Computed values

1. scandium beryllium silicide Sc6Be7Si5 (space group P-62m): PBE volume 14.5 Å³ per atom
2. LaYPt2In intermetallic (space group P42/mnm): r²SCAN volume 23.4 Å³ per atom
3. potassium cobalt oxide K2CoO2 (space group I4/mmm): r2SCAN+rVV10 volume 19.4 Å³ per atom
4. TlTaN2Br6 (space group Cm): r2SCAN+rVV10 volume 27.9 Å³ per atom
5. As2SO4F4 (space group P-4): r2SCAN+rVV10 volume 15.5 Å³ per atom
6. Nb3Se2I4 (space group Cc): r2SCAN+rVV10 volume 28.7 Å³ per atom
7. sodium magnesium oxide Na4MgO3 (space group P-1): r²SCAN volume 13.9 Å³ per atom
8. CaB2O4 (space group C2/c): r²SCAN volume 11.0 Å³ per atom [lab value: CaB2O4 (Pccn): volume = 10.35 Å³/atom (diffraction)]